Relaxed structures from a DFT study of interstitial Ni in ZrO2 (Pca21)

They can include metastable forms and reference structures, such as a clean host or a free molecule. Learned potentials proposed many of the starting structures, and made any amorphous part.

A periodic cell (NiO64Zr32, charge +1, net moment 1 μB), relaxed in DD-RSH-CAM with forces of up to 0.13 eV/Å left:
97
Lattice="10.5722 0 0 5.2861 -10.1442 0 5.2861 0 -10.1948" pbc="T T T"
Zr 13.382 -6.275 -10.193
Zr 18.664 -6.287 -10.183
Zr 8.086 -1.194 -10.183
Zr 13.391 -1.21 -10.183
O 14.673 -9.987 -8.916
O 20.025 -9.986 -8.908
O 12.037 -5.203 -8.925
O 17.311 -5.237 -8.927
O 9.382 -4.871 -8.938
O 14.673 -4.908 -8.929
O 11.998 -0.186 -8.935
O 6.769 -0.123 -8.915
O 11.355 -7.811 -8.501
O 16.532 -7.913 -8.446
O 8.625 -7.267 -8.403
O 13.945 -7.293 -8.427
O 6.033 -2.865 -8.433
O 11.308 -2.856 -8.417
O 8.648 -2.22 -8.408
O 13.965 -2.223 -8.422
Zr 10.446 -6.105 -7.673
Zr 13.089 -8.953 -7.625
Zr 18.12 -8.94 -7.635
Zr 15.678 -6.239 -7.641
Zr 7.763 -3.89 -7.646
Zr 13.07 -3.863 -7.637
Zr 5.155 -1.264 -7.608
Zr 10.391 -1.216 -7.647
Ni 10.001 -8.692 -7.435
O 9.053 -10.026 -6.38
O 14.384 -10 -6.362
O 6.477 -5.237 -6.38
O 11.768 -5.202 -6.372
O 9.132 -4.928 -6.384
O 14.404 -4.923 -6.374
O 11.689 -0.137 -6.374
O 6.489 -0.214 -6.316
O 12.518 -7.939 -5.854
O 17.734 -7.912 -5.867
O 9.902 -7.343 -5.915
O 15.127 -7.301 -5.881
O 7.202 -2.871 -5.875
O 12.484 -2.832 -5.877
O 4.555 -2.266 -5.874
O 9.839 -2.239 -5.868
Zr 15.988 -8.949 -5.059
Zr 8.107 -6.284 -5.107
Zr 13.397 -6.278 -5.085
Zr 5.465 -3.906 -5.084
Zr 10.75 -3.867 -5.072
Zr 8.1 -1.217 -5.089
Zr 13.385 -1.207 -5.078
Zr 10.82 -8.977 -4.974
O 9.429 -10.024 -3.806
O 14.696 -10.016 -3.804
O 6.779 -5.252 -3.831
O 12.056 -5.234 -3.821
O 9.407 -4.936 -3.835
O 14.702 -4.942 -3.822
O 6.794 -0.159 -3.784
O 12.059 -0.159 -3.833
O 8.709 -7.337 -3.382
O 6.037 -7.937 -3.306
O 11.356 -7.919 -3.282
O 13.98 -7.322 -3.333
O 6.039 -2.867 -3.32
O 11.329 -2.857 -3.322
O 8.685 -2.255 -3.321
O 3.396 -2.247 -3.325
Zr 7.797 -8.961 -2.564
Zr 7.787 -3.897 -2.553
Zr 13.098 -8.955 -2.503
Zr 5.143 -6.278 -2.536
Zr 10.422 -6.26 -2.543
Zr 13.079 -3.897 -2.535
Zr 5.146 -1.226 -2.524
Zr 10.423 -1.223 -2.543
O 9.122 -9.996 -1.271
O 14.427 -10.004 -1.252
O 6.482 -5.232 -1.274
O 11.762 -5.241 -1.28
O 3.839 -4.933 -1.275
O 9.123 -4.931 -1.283
O 1.208 -0.181 -1.29
O 6.483 -0.167 -1.272
O 7.209 -7.923 -0.807
O 12.48 -7.937 -0.751
O 4.548 -7.321 -0.787
O 9.829 -7.308 -0.798
O 1.919 -2.858 -0.771
O 7.204 -2.84 -0.781
O 4.554 -2.225 -0.764
O 9.844 -2.24 -0.775
Zr 5.49 -8.969 -0.067
Zr 10.703 -8.977 -0.032
Zr 5.465 -3.869 -0.017
Zr 10.745 -3.898 -0.012

A periodic cell (NiO64Zr32, charge -1, net moment 1 μB), relaxed in DD-RSH-CAM with forces of up to 0.13 eV/Å left:
97
Lattice="10.5722 0 0 5.2861 -10.1442 0 5.2861 0 -10.1948" pbc="T T T"
Zr 18.678 -6.288 -10.177
Zr 10.741 -3.864 -10.167
Zr 16.005 -3.905 -10.173
Zr 13.287 -6.373 -10.088
O 14.689 -10.046 -8.982
O 19.971 -9.995 -9.016
O 6.734 -0.152 -8.968
O 11.454 -7.626 -8.854
O 17.336 -5.267 -8.908
O 12.074 -5.125 -8.885
O 9.4 -4.94 -8.921
O 14.692 -4.925 -8.89
O 12.003 -0.19 -8.937
O 16.563 -7.934 -8.418
O 6.038 -2.868 -8.41
O 11.304 -2.833 -8.394
O 8.658 -2.248 -8.423
O 13.973 -2.207 -8.43
O 8.716 -7.347 -8.334
O 13.945 -7.3 -8.345
Ni 10.24 -8.66 -7.673
Zr 10.377 -1.191 -7.654
Zr 18.178 -8.973 -7.645
Zr 15.682 -6.263 -7.622
Zr 10.451 -6.164 -7.571
Zr 7.759 -3.889 -7.633
Zr 13.101 -3.834 -7.627
Zr 5.178 -1.166 -7.643
Zr 12.906 -8.948 -7.545
O 9.093 -9.985 -6.43
O 14.42 -9.979 -6.389
O 6.49 -5.258 -6.364
O 9.157 -4.867 -6.373
O 14.428 -4.896 -6.354
O 11.736 -0.16 -6.397
O 11.806 -5.221 -6.336
O 6.614 -0.414 -6.261
O 7.192 -7.941 -5.865
O 12.489 -2.845 -5.854
O 4.565 -2.238 -5.875
O 15.16 -7.264 -5.834
O 7.243 -2.945 -5.822
O 9.859 -2.222 -5.845
O 12.58 -7.947 -5.736
O 9.867 -7.148 -5.709
Zr 10.812 -8.955 -5.144
Zr 15.984 -8.964 -5.102
Zr 8.111 -6.267 -5.088
Zr 13.413 -6.234 -5.053
Zr 5.479 -3.881 -5.087
Zr 10.743 -3.882 -5.062
Zr 8.12 -1.216 -5.083
Zr 13.399 -1.207 -5.103
O 9.391 -10.01 -3.872
O 12.024 -0.183 -3.879
O 14.673 -10.015 -3.84
O 6.751 -5.248 -3.787
O 12.05 -5.218 -3.799
O 9.387 -4.901 -3.789
O 14.695 -4.918 -3.805
O 6.761 -0.15 -3.786
O 6 -7.955 -3.338
O 8.649 -7.297 -3.317
O 13.959 -7.291 -3.311
O 6.024 -2.852 -3.317
O 11.312 -2.863 -3.309
O 8.664 -2.255 -3.278
O 3.376 -2.232 -3.327
O 11.311 -7.906 -3.249
Zr 7.794 -8.987 -2.639
Zr 5.14 -1.187 -2.573
Zr 10.395 -1.225 -2.567
Zr 13.038 -8.93 -2.539
Zr 5.138 -6.281 -2.545
Zr 10.375 -6.283 -2.509
Zr 7.772 -3.915 -2.502
Zr 13.06 -3.883 -2.517
O 9.122 -9.999 -1.32
O 14.41 -10.016 -1.325
O 11.73 -5.245 -1.253
O 3.795 -4.947 -1.261
O 1.221 -0.209 -1.338
O 6.473 -0.172 -1.272
O 6.417 -5.242 -1.23
O 9.053 -4.966 -1.226
O 7.215 -7.947 -0.932
O 4.507 -7.346 -0.84
O 1.915 -2.875 -0.752
O 7.193 -2.851 -0.754
O 9.842 -2.252 -0.779
O 4.554 -2.237 -0.789
O 12.484 -7.943 -0.723
O 9.811 -7.316 -0.728
Zr 5.5 -8.969 -0.164
Zr 10.699 -8.985 -0.02
Zr 2.818 -1.199 -0.012
Zr 8.108 -1.191 -0.012

A periodic cell (NiO64Zr32, charge +2), relaxed in DD-RSH-CAM:
97
Lattice="10.5722 0 0 5.2861 -10.1442 0 5.2861 0 -10.1948" pbc="T T T"
Zr 10.675 -8.948 -10.15
Zr 16.315 -8.876 -10.192
Zr 18.717 -6.202 -10.182
Zr 10.744 -3.846 -10.187
Zr 13.405 -1.216 -10.181
Zr 8.037 -1.302 -10.145
Ni 13.797 -8.75 -9.965
O 19.991 -9.999 -8.885
O 14.757 -9.929 -8.944
O 12.043 -5.181 -8.92
O 17.34 -5.205 -8.926
O 14.68 -4.964 -8.921
O 9.407 -4.898 -8.917
O 6.764 -0.162 -8.87
O 12.119 -0.103 -8.916
O 13.843 -7.451 -8.603
O 11.258 -7.934 -8.372
O 16.658 -7.874 -8.413
O 8.674 -7.287 -8.432
O 6.045 -2.835 -8.44
O 11.32 -2.797 -8.434
O 8.675 -2.22 -8.417
O 13.97 -2.246 -8.418
Zr 18.388 -8.93 -7.58
Zr 10.398 -6.269 -7.62
Zr 15.728 -6.26 -7.639
Zr 7.777 -3.883 -7.627
Zr 13.042 -3.853 -7.608
Zr 5.125 -1.215 -7.623
Zr 10.415 -1.176 -7.63
Zr 12.948 -8.96 -7.455
O 14.356 -10.025 -6.352
O 6.448 -5.238 -6.39
O 11.742 -5.221 -6.366
O 9.092 -4.93 -6.364
O 14.394 -4.927 -6.382
O 11.721 -0.136 -6.379
O 9.085 -10.007 -6.314
O 6.41 -0.146 -6.321
O 15.051 -7.349 -5.983
O 9.801 -7.319 -5.872
O 7.176 -2.855 -5.876
O 12.466 -2.846 -5.865
O 4.531 -2.246 -5.87
O 9.83 -2.239 -5.892
O 7.165 -7.914 -5.839
O 12.417 -7.901 -5.804
Zr 15.989 -8.95 -5.109
Zr 8.091 -6.267 -5.073
Zr 13.37 -6.236 -5.084
Zr 5.433 -3.887 -5.107
Zr 10.708 -3.881 -5.082
Zr 8.08 -1.228 -5.067
Zr 13.363 -1.223 -5.067
Zr 10.679 -8.948 -5.019
O 14.671 -9.983 -3.81
O 6.73 -5.219 -3.83
O 12.026 -5.234 -3.826
O 9.378 -4.921 -3.819
O 14.661 -4.912 -3.836
O 6.743 -0.166 -3.818
O 12.006 -0.167 -3.839
O 9.366 -9.993 -3.741
O 13.985 -7.297 -3.359
O 6.024 -7.908 -3.334
O 11.321 -7.934 -3.279
O 8.682 -7.311 -3.323
O 6.024 -2.828 -3.337
O 11.312 -2.843 -3.325
O 3.387 -2.228 -3.308
O 8.676 -2.223 -3.322
Zr 7.726 -8.959 -2.626
Zr 13.102 -8.972 -2.592
Zr 5.13 -6.25 -2.552
Zr 7.772 -3.867 -2.576
Zr 13.046 -3.894 -2.568
Zr 10.435 -6.272 -2.534
Zr 5.145 -1.229 -2.53
Zr 10.422 -1.187 -2.524
O 14.391 -9.981 -1.254
O 6.504 -5.212 -1.28
O 11.793 -5.226 -1.278
O 3.865 -4.88 -1.283
O 9.152 -4.841 -1.29
O 6.498 -0.156 -1.286
O 1.14 -0.103 -1.264
O 8.971 -9.898 -1.163
O 7.261 -7.857 -0.766
O 12.601 -7.889 -0.799
O 4.617 -7.265 -0.772
O 12.467 -2.862 -0.798
O 7.192 -2.839 -0.791
O 4.543 -2.183 -0.763
O 9.859 -2.21 -0.753
O 9.931 -7.235 -0.748
Zr 8.083 -6.07 -0.034
Zr 10.749 -3.887 0.001

A periodic cell (NiO64Zr32, charge +2, net moment 2 μB), relaxed in DD-RSH-CAM with forces of up to 0.12 eV/Å left:
97
Lattice="10.5722 0 0 5.2861 -10.1442 0 5.2861 0 -10.1948" pbc="T T T"
Zr 18.701 -6.204 -10.178
Zr 10.744 -3.85 -10.18
Zr 8.097 -1.335 -10.162
Zr 13.458 -1.228 -10.175
Zr 10.725 -8.929 -10.149
Zr 16.398 -8.926 -10.136
Ni 13.813 -8.75 -9.997
O 12.421 -9.96 -9.073
O 14.981 -10.025 -9.019
O 20.178 -10.077 -8.879
O 12.034 -5.178 -8.898
O 17.333 -5.17 -8.903
O 9.4 -4.886 -8.904
O 14.683 -4.928 -8.92
O 12.297 -0.052 -8.9
O 13.903 -7.352 -8.518
O 8.697 -7.298 -8.455
O 11.348 -2.786 -8.453
O 6.113 -2.715 -8.531
O 16.696 -7.848 -8.394
O 13.993 -2.28 -8.409
O 8.7 -2.229 -8.419
O 11.289 -7.864 -8.35
Zr 10.387 -6.251 -7.614
Zr 15.698 -6.257 -7.642
Zr 7.777 -3.872 -7.62
Zr 13.036 -3.863 -7.596
Zr 10.443 -1.194 -7.623
Zr 18.431 -8.882 -7.528
Zr 5.099 -1.287 -7.535
Zr 13.008 -8.812 -7.384
O 14.362 -10.018 -6.378
O 6.431 -5.235 -6.361
O 14.385 -4.926 -6.361
O 6.42 -0.104 -6.41
O 11.721 -0.13 -6.373
O 9.075 -10.035 -6.308
O 11.727 -5.222 -6.341
O 9.07 -4.917 -6.341
O 14.985 -7.383 -6.003
O 9.743 -7.348 -5.9
O 7.108 -2.811 -5.923
O 12.423 -2.839 -5.881
O 4.482 -2.276 -5.85
O 9.79 -2.25 -5.89
O 17.706 -7.902 -5.826
O 12.368 -7.871 -5.732
Zr 15.969 -8.951 -5.113
Zr 8.07 -6.26 -5.051
Zr 5.43 -3.903 -5.059
Zr 10.686 -3.878 -5.065
Zr 8.066 -1.22 -5.094
Zr 13.317 -1.228 -5.057
Zr 10.649 -8.963 -5.04
Zr 13.362 -6.214 -5.047
O 6.704 -0.172 -3.852
O 9.328 -9.997 -3.788
O 14.636 -9.986 -3.828
O 6.73 -5.209 -3.807
O 12.001 -5.249 -3.794
O 9.382 -4.949 -3.802
O 14.655 -4.931 -3.816
O 11.972 -0.174 -3.845
O 5.994 -7.909 -3.358
O 8.656 -2.236 -3.361
O 11.274 -7.962 -3.262
O 8.664 -7.319 -3.316
O 13.966 -7.306 -3.346
O 6.011 -2.832 -3.319
O 11.301 -2.841 -3.336
O 3.366 -2.244 -3.323
Zr 7.702 -8.98 -2.622
Zr 13.08 -8.982 -2.599
Zr 13.035 -3.893 -2.557
Zr 5.122 -6.276 -2.518
Zr 10.406 -6.306 -2.518
Zr 7.761 -3.849 -2.546
Zr 5.104 -1.192 -2.529
Zr 10.405 -1.177 -2.54
O 8.968 -10.031 -1.285
O 14.384 -9.976 -1.255
O 6.476 -5.194 -1.261
O 3.831 -4.896 -1.274
O 9.131 -4.916 -1.28
O 6.515 -0.186 -1.284
O 1.104 -0.102 -1.297
O 11.744 -5.259 -1.249
O 12.595 -7.867 -0.836
O 7.188 -7.814 -0.828
O 4.594 -7.257 -0.756
O 12.462 -2.876 -0.822
O 7.216 -2.849 -0.77
O 9.845 -2.251 -0.812
O 4.548 -2.232 -0.788
O 9.824 -7.41 -0.675
Zr 8.046 -6.084 -0.009
Zr 10.747 -3.883 -0.003

A periodic cell (NiO64Zr32, charge +4), relaxed in HSE06:
97
Lattice="10.5722 0 0 5.2861 -10.1442 0 5.2861 0 -10.1948" pbc="T T T"
Zr 8.043 -1.387 -10.189
Zr 10.727 -8.947 -10.139
Zr 16.568 -8.926 -10.077
Zr 13.507 -1.252 -10.145
Ni 13.907 -8.768 -10.005
O 12.625 -9.802 -9.164
O 15.046 -9.917 -9.062
O 17.737 -10.129 -8.861
O 12.009 -5.189 -8.89
O 17.33 -5.169 -8.901
O 14.667 -4.983 -8.917
O 9.387 -4.864 -8.898
O 15.092 -0.095 -8.929
O 13.888 -7.474 -8.671
O 6.165 -2.684 -8.61
O 8.715 -7.337 -8.529
O 11.349 -2.755 -8.47
O 14.022 -2.347 -8.404
O 8.69 -2.178 -8.427
O 11.295 -7.887 -8.322
O 16.736 -7.814 -8.338
Zr 10.358 -6.273 -7.633
Zr 15.723 -6.241 -7.63
Zr 7.785 -3.861 -7.641
Zr 13.004 -3.873 -7.585
Zr 10.419 -1.2 -7.606
Zr 5.114 -1.388 -7.471
Zr 18.444 -8.777 -7.372
Zr 13.023 -8.742 -7.291
O 6.426 -0.092 -6.453
O 14.341 -10.052 -6.383
O 6.431 -5.247 -6.356
O 14.385 -4.944 -6.361
O 11.684 -0.108 -6.364
O 9.059 -10.093 -6.293
O 11.702 -5.251 -6.339
O 9.055 -4.937 -6.336
O 14.797 -7.478 -6.15
O 9.563 -7.473 -6.017
O 7.012 -2.781 -5.994
O 12.373 -2.851 -5.888
O 9.741 -2.284 -5.941
O 4.419 -2.321 -5.783
O 17.569 -7.861 -5.749
O 12.241 -7.841 -5.697
Zr 10.595 -9.006 -5.051
Zr 15.892 -8.973 -5.105
Zr 13.323 -6.212 -5.051
Zr 5.401 -3.933 -5.051
Zr 10.649 -3.894 -5.079
Zr 8.028 -1.244 -5.116
Zr 8.043 -6.241 -5.028
Zr 13.273 -1.26 -5.034
O 6.645 -0.216 -3.875
O 11.903 -0.193 -3.851
O 14.574 -10.007 -3.833
O 11.938 -5.292 -3.793
O 6.684 -5.228 -3.795
O 9.346 -4.962 -3.804
O 14.589 -4.923 -3.821
O 9.279 -10.007 -3.742
O 13.972 -7.335 -3.405
O 11.288 -2.857 -3.363
O 8.638 -2.272 -3.406
O 11.237 -8.004 -3.265
O 5.968 -7.945 -3.286
O 8.651 -7.328 -3.312
O 5.998 -2.859 -3.305
O 3.339 -2.229 -3.27
Zr 7.672 -9.003 -2.658
Zr 13.057 -9.009 -2.62
Zr 10.417 -6.318 -2.562
Zr 13.004 -3.911 -2.579
Zr 5.093 -6.272 -2.529
Zr 7.768 -3.866 -2.534
Zr 5.13 -1.224 -2.538
Zr 10.378 -1.19 -2.546
O 6.492 -5.241 -1.256
O 9.157 -4.967 -1.285
O 3.849 -4.873 -1.282
O 1.107 -0.159 -1.275
O 6.532 -0.21 -1.274
O 14.39 -9.971 -1.247
O 8.904 -9.94 -1.19
O 11.739 -5.301 -1.248
O 12.616 -7.821 -0.907
O 9.819 -2.304 -0.86
O 4.65 -7.246 -0.751
O 7.215 -2.88 -0.76
O 12.442 -2.925 -0.845
O 4.526 -2.188 -0.771
O 7.319 -7.904 -0.744
O 9.811 -7.546 -0.596
Zr 13.431 -6.183 0
Zr 8.029 -6.054 -0.002
Zr 10.739 -3.912 -0.018
Zr 5.456 -3.841 -0.001

A periodic cell (NiO64Zr32), relaxed in DD-RSH-CAM with forces of up to 0.16 eV/Å left:
97
Lattice="10.5722 0 0 5.2861 -10.1442 0 5.2861 0 -10.1948" pbc="T T T"
Zr 13.363 -6.298 -10.164
Zr 18.666 -6.282 -10.183
Zr 8.093 -1.198 -10.191
O 19.962 -9.999 -8.984
O 14.665 -10.008 -8.939
O 12.046 -5.184 -8.913
O 17.318 -5.249 -8.923
O 9.385 -4.898 -8.932
O 14.677 -4.917 -8.917
O 11.991 -0.186 -8.932
O 6.743 -0.142 -8.94
O 11.361 -7.765 -8.586
O 16.547 -7.927 -8.427
O 8.658 -7.292 -8.368
O 13.943 -7.303 -8.401
O 6.037 -2.864 -8.43
O 11.303 -2.852 -8.408
O 8.653 -2.226 -8.411
O 13.96 -2.217 -8.424
Zr 10.393 -1.198 -7.651
Zr 13.015 -8.966 -7.591
Zr 18.167 -8.948 -7.645
Zr 15.677 -6.254 -7.633
Zr 10.427 -6.124 -7.635
Zr 7.757 -3.885 -7.64
Zr 13.074 -3.856 -7.636
Zr 5.157 -1.225 -7.633
Ni 10.163 -8.759 -7.505
O 9.103 -9.984 -6.412
O 14.424 -9.978 -6.376
O 6.482 -5.25 -6.379
O 11.778 -5.208 -6.363
O 9.137 -4.884 -6.381
O 14.409 -4.915 -6.371
O 11.736 -0.157 -6.381
O 6.583 -0.35 -6.276
O 7.182 -7.932 -5.867
O 15.143 -7.282 -5.854
O 12.491 -2.838 -5.862
O 4.561 -2.245 -5.874
O 9.852 -2.223 -5.859
O 12.541 -7.943 -5.824
O 9.871 -7.225 -5.816
O 7.226 -2.921 -5.839
Zr 15.998 -8.961 -5.082
Zr 8.121 -6.278 -5.105
Zr 13.402 -6.26 -5.074
Zr 5.473 -3.895 -5.089
Zr 10.745 -3.872 -5.074
Zr 8.111 -1.214 -5.09
Zr 13.398 -1.2 -5.091
Zr 10.822 -8.978 -5.048
O 9.403 -10.011 -3.834
O 14.686 -10.014 -3.826
O 6.758 -5.248 -3.817
O 12.049 -5.226 -3.819
O 9.395 -4.916 -3.818
O 14.692 -4.928 -3.819
O 6.777 -0.155 -3.779
O 12.044 -0.17 -3.848
O 6.017 -7.947 -3.309
O 11.341 -7.903 -3.278
O 8.675 -7.309 -3.336
O 13.97 -7.306 -3.322
O 6.029 -2.859 -3.315
O 11.318 -2.862 -3.314
O 8.675 -2.253 -3.297
O 3.383 -2.236 -3.326
Zr 7.789 -8.967 -2.585
Zr 10.41 -1.22 -2.556
Zr 13.065 -8.944 -2.524
Zr 5.14 -6.274 -2.545
Zr 10.407 -6.27 -2.542
Zr 7.773 -3.903 -2.538
Zr 13.072 -3.89 -2.534
Zr 5.141 -1.202 -2.549
O 9.118 -9.995 -1.287
O 14.416 -10.008 -1.297
O 6.464 -5.241 -1.26
O 11.755 -5.242 -1.275
O 3.825 -4.935 -1.272
O 9.102 -4.937 -1.262
O 1.207 -0.187 -1.306
O 6.474 -0.167 -1.268
O 7.207 -7.934 -0.826
O 4.533 -7.324 -0.799
O 9.831 -7.305 -0.768
O 1.917 -2.864 -0.767
O 7.198 -2.853 -0.768
O 4.556 -2.227 -0.777
O 9.845 -2.239 -0.773
O 12.486 -7.943 -0.733
Zr 5.476 -8.972 -0.099
Zr 10.699 -8.979 -0.021
Zr 5.463 -3.867 -0.005
Zr 10.737 -3.899 -0.002
Zr 8.1 -1.196 -0.003

A periodic cell (NiO64Zr32, charge -2), relaxed in DD-RSH-CAM:
97
Lattice="10.5722 0 0 5.2861 -10.1442 0 5.2861 0 -10.1948" pbc="T T T"
Zr 16.016 -8.975 -10.186
Zr 18.676 -6.28 -10.179
Zr 15.997 -3.898 -10.154
Zr 10.741 -3.865 -10.144
Zr 13.284 -6.41 -10.042
O 14.697 -10.041 -8.982
O 19.969 -9.996 -8.998
O 6.75 -0.165 -8.99
O 11.643 -7.574 -8.926
O 17.332 -5.26 -8.904
O 12.102 -5.089 -8.893
O 9.374 -4.917 -8.939
O 14.706 -4.941 -8.881
O 12.032 -0.182 -8.923
O 16.599 -7.938 -8.408
O 8.688 -7.333 -8.413
O 6.04 -2.859 -8.403
O 11.306 -2.82 -8.384
O 8.66 -2.236 -8.416
O 13.979 -2.22 -8.448
O 14.013 -7.322 -8.324
Ni 10.15 -8.554 -7.899
Zr 12.879 -8.953 -7.586
Zr 18.253 -8.987 -7.586
Zr 15.711 -6.276 -7.621
Zr 10.481 -6.161 -7.556
Zr 7.767 -3.883 -7.641
Zr 13.116 -3.837 -7.623
Zr 10.386 -1.178 -7.647
Zr 5.157 -1.132 -7.615
O 14.397 -9.976 -6.395
O 6.509 -5.265 -6.354
O 14.439 -4.911 -6.356
O 9.16 -4.846 -6.351
O 11.709 -0.155 -6.385
O 9.032 -10.133 -6.346
O 11.845 -5.228 -6.304
O 6.599 -0.389 -6.276
O 12.474 -2.86 -5.861
O 4.56 -2.286 -5.86
O 7.217 -7.946 -5.84
O 12.512 -7.936 -5.8
O 15.154 -7.269 -5.824
O 7.243 -2.935 -5.822
O 9.859 -2.213 -5.835
O 9.864 -7.128 -5.644
Zr 10.735 -8.953 -5.209
Zr 15.977 -8.967 -5.106
Zr 8.116 -6.246 -5.073
Zr 13.402 -6.241 -5.069
Zr 5.482 -3.89 -5.083
Zr 10.734 -3.898 -5.072
Zr 13.366 -1.26 -5.055
Zr 8.109 -1.211 -5.089
O 9.385 -10.004 -3.857
O 12.004 -0.191 -3.871
O 14.659 -10.009 -3.846
O 6.75 -5.25 -3.772
O 12.039 -5.23 -3.788
O 9.383 -4.894 -3.77
O 14.686 -4.926 -3.813
O 6.737 -0.155 -3.8
O 5.99 -7.961 -3.343
O 11.291 -7.919 -3.266
O 8.639 -7.288 -3.296
O 13.944 -7.301 -3.323
O 6.019 -2.855 -3.309
O 11.315 -2.855 -3.322
O 8.655 -2.251 -3.276
O 3.379 -2.241 -3.286
Zr 7.798 -8.995 -2.648
Zr 13.018 -8.934 -2.557
Zr 5.148 -1.182 -2.568
Zr 10.382 -1.221 -2.572
Zr 5.137 -6.281 -2.548
Zr 10.367 -6.295 -2.502
Zr 7.771 -3.918 -2.479
Zr 13.046 -3.901 -2.51
O 9.123 -10.004 -1.319
O 14.411 -10.01 -1.325
O 3.788 -4.956 -1.28
O 1.224 -0.217 -1.345
O 6.476 -0.167 -1.267
O 6.397 -5.228 -1.23
O 11.715 -5.235 -1.249
O 9.047 -4.965 -1.214
O 7.227 -7.946 -0.979
O 12.48 -7.93 -0.755
O 4.523 -7.342 -0.839
O 7.197 -2.836 -0.754
O 4.566 -2.237 -0.777
O 9.848 -2.249 -0.785
O 9.818 -7.322 -0.708
O 1.919 -2.88 -0.749
Zr 5.546 -8.95 -0.168
Zr 2.829 -1.205 -0.019
Zr 8.107 -1.183 -0.01
